Benchmark for C14H12F12I2N2 (P-1)

### Volume
| source | value | notes |
|---|---|---|
| r2SCAN+D3(BJ) | 11.76 Å³/atom | calculated |
| rVV10 | 11.54 Å³/atom | calculated |
| PET-MAD-S 1.6+D3(BJ) (machine-learned potential) | 11.84 Å³/atom | calculated |
| r2SCAN+rVV10 | 11.41 Å³/atom | calculated |
| HSE06+D3(BJ) | 12.17 Å³/atom | calculated |
| LDA | 10.44 Å³/atom | calculated |
| experiment | 12.08 Å³/atom | 90 K, diffraction |